Calculated properties

r²SCAN gives Rb2LiAlF6 (R3) a net spin moment of 0.00 μ_B/atom.
r²SCAN predicts that RbAgO2 (Cmcm) has a density of 4.42 g/cc, an energy relative to competing phases of -38 meV atom⁻¹ and a crystal binding energy relative to isolated atoms of 3.08 eV atom⁻¹.
r²SCAN predicts that Cs<sub>2</sub>O (cesium oxide) (Pnnm) has a density of 4.75 g/cc and a crystal binding energy relative to isolated atoms of 2.46 eV atom⁻¹. Experimentally, Cs2O (R-3m) has a density of 4.65 g/cm³. Experimentally, Cs2O (hexagonal, R-3m) has a cohesive energy of 2.4995 eV per atom (0 K).
HSEsol gives RbTlSe2 (I4/mcm) a computed E<sub>g</sub>^dir of 1.99 eV, a computed band gap in the presence of spin-orbit coupling of 1.83 eV, a density of 6.13 g/cc and an energy relative to competing phases of 5 meV atom⁻¹.
r2SCAN+rVV10 gives CdSbS<sub>2</sub>Br (C2/m) a V/N of 24.5 Å³/atom. In the lab, it shows a volume of 24.56 Å³/atom (293 K, diffraction).
r²SCAN gives SnPtCs<sub>2</sub> (Cmcm) an enthalpy of formation of -0.25 eV atom⁻¹.
PBEsol+DMFT at 600 K with a fixed double counting gives GaMn<sub>3</sub>B (Pm-3m) (double counting: fixed, kelvin: 600) a relative DMFT spectral weight of the magnetic ions at the poorer gap edge (taken as 0 for no gap or a gap set by a wide band) of 0.0 %.
r2SCAN+rVV10 gives TaTi<sub>2</sub>O<sub>6</sub>Br (Cmcm) an electron effective mass m* of 0.74 m_e.
HSEsol gives BaSbCl (Pnma) an enthalpy of formation of -1.85 eV atom⁻¹.
r2SCAN+U, fully quasi-harmonic gives AlCr(BO3)2 (R-3) a mean linear CTE at 300 K (r2SCAN+U, full QHA) of 5.1 ppm/°C.
r²SCAN predicts that cubic lithium zinc antimonide has a modulus of rigidity (G) of 31.6 GPa and a Young modulus of 78 GPa.
r2SCAN+U gives CsTlMnCl6 (F-43m) an enthalpy of formation of -1.40 eV atom⁻¹.